EAM (force field) run on TiTaAl2 (P3m1), +2.4% biaxial strain in the (0001) plane, other dimensions held (remark: doubtful: it relaxed to a cell whose proportions differ from the given one's by over 8%) finished: elastic strain energy = 10.77 meV atom⁻¹, average in-plane normal stress (+ tensile, − compressive) = 3.738 GPa
DFT-r2SCAN run on TaNb₂N₃ (Cm) finished: min. Nb–1NN distance = 2.227 Å, longest Nb–neighbour distance in the first coordination sphere = 2.244 Å
PBEsol+D3 run on ZnSeO₄ (Cmcm) finished: calculated E_g^dir = 2.126 eV
CHGNet 0.3.0+D3(BJ) (machine-learned potential) run on TiZrS₄ (P3̄m1), under biaxial strain of -1.2% in the (0001) plane finished: elastic strain energy = 1.456 meV atom⁻¹, average in-plane normal stress (+ tensile, − compressive) = -1.058 GPa
GFN1-xTB (tight binding) run on SiC (P6̄m2) (remark: without LO-TO splitting) finished: highest optical phonon frequency at Γ = 891 1/cm; vs lab value: SiC (3C (zinc blende), F-43m): highest zone-centre phonon = 797.5 cm⁻¹ (292 K, FTIR reflectance)
DFT-PBEsol run on Se (P3₁21) (remark: doubtful) finished: v_L (polycrystal) = 3.183 km/s; vs lab value: longitudinal speed of sound = 3350 m/s (293 K)
DFT-PBEsol run on BiVS₄ (P6̄m2) finished: total magnetic moment per atom = 0.12 Bohr magnetons per atom
SevenNet-l3i5+D3(BJ) (machine-learned potential) run on ZnSn₃O₄ (I4mm), +2% axial strain along [001] at fixed cross-section finished: elastic strain energy = 0.614 meV atom⁻¹, tension-positive uniaxial stress = 0.559 GPa